Simulation summary

When Lu2S2Te [No. 71] is calculated with r2SCAN, the average volume per atom is 28.2 Å3/atom. We ran r²SCAN+SOC on L10 IrTa and found that its average volume per atom is 15.8 Å3/atom. Measurements on IrTa (Pmma) find a volume of 15.47 Å³/atom (diffraction). We ran r2SCAN on ordered In2Se0.25S0.75 [No. 8] and found that its average volume per atom is 25.3 Å3/atom. We ran PBEsol on OZn2Zr3 [No. 213] and found that its average volume per atom is 15.7 Å3/atom. We ran PET-MAD-S 1.6 (machine-learned potential) on Pd2Te3 [No. 167] and found that its average volume per atom is 24.7 Å3/atom. When Be5MgNiO8 [No. 71] is calculated with HSE12, the average volume per atom is 7.0 Å3/atom. We ran PBEsol on H9Li2MgNi3 [No. 164] and found that its average volume per atom is 6.8 Å3/atom. We ran r²SCAN+rVV10 on Bi2GeSe4 [No. 166] and found that its average volume per atom is 27.0 Å3/atom. We ran r²SCAN+SOC on W2Al3Ge [Amm2] and found that its average volume per atom is 15.1 Å3/atom. We ran r2SCAN on Au2In3P3Sb2 [No. 8] and found that its average volume per atom is 21.9 Å3/atom. We ran r2SCAN on C4Nb3ScY [No. 8] and found that its average volume per atom is 13.6 Å3/atom. We ran PBEsol on LuNi2Ru4Y5 [No. 139] and found that its average volume per atom is 18.6 Å3/atom.